DFT results

compound	symmetry	functional	atomic volume [Å³ per atom]	experiment
2H-tin disulfide	-	r²SCAN+rVV10	23.1	-
FeAlF5	#71	r²SCAN+U	11.8	volume 11.71 Å³/atom (diffraction)
RbErO2	#166	r²SCAN	16.6	volume 16.66 Å³/atom (diffraction)
KCuPO4 (potassium copper phosphate)	#64	r²SCAN	14.6	KCuPO4 (P21): volume 14.19 Å³/atom (diffraction)
Y11Nb3O24	#1	r²SCAN	13.4	-
AgAlCr4Se8	F-43m	r²SCAN	21.5	-
Ti2CuSb3	#115	r²SCAN	19.8	volume 22.18 Å³/atom (diffraction)
BaU2O7	I41/amd	r²SCAN	15.4	-